post-perovskite MgGeO3 (Cmcm) | optB88-vdW | conduction-band effective mass 0.29 mₑ
C8H14O4 (P1, triclinic), +1% biaxial strain in the (010) plane | r2SCAN+D3(BJ) | theoretical band gap 5.6 eV
InScB2N4 (I-42m, tetragonal) | MACE-MPA-0 (machine-learned potential) | bulk modulus 221 GPa
bismuth tetroxide (C2/c, monoclinic) | LDA | theoretical Eg (direct) 1.165 eV; vs experiment: band gap = 2.0 eV (powder)
Sc2TaC2 (C2/c), -3% biaxial strain in the (001) plane | PBEsol | density of states N(E) averaged over approximately EF ± 0.2 eV 0.392 states/eV per atom | energy relative to the unstrained structure 28.30 meV per atom | average in-plane normal stress (+ tensile, − compressive) -11.20 GPa
silicon monoselenide (F-43m, cubic) | BEEF-vdW | theoretical band gap 0.0 eV
Hf2Ta3N4 (P-3m1, trigonal) | PET-OMat-S (machine-learned potential) | bulk modulus 269 GPa
In2Al3AsSb4 (Cm, monoclinic) | PBEsol | formation enthalpy -0.1 eV/atom
BaSr3SeTe3 (Amm2), +2% biaxial strain in the (010) plane, other dimensions held | r2SCAN (remark: doubtful) | conduction-band effective mass 0.39 mₑ
C2H8IN (C2/m, monoclinic) | r2SCAN+D3(BJ) | conduction-band effective mass 0.81 mₑ
C10H16N2O8Pd (P1, triclinic), at 0.5 GPa | rVV10 (remark: doubtful) | directionally averaged hole effective mass (harmonic mean) 9.289 mₑ
U2Fe2Ga (P4/mbm, tetragonal) | PBEsol | single-crystal elastic constant C33 275.0 GPa | single-crystal elastic constant C44 53.98 GPa | Poisson's ratio νH in the Hill approximation 0.380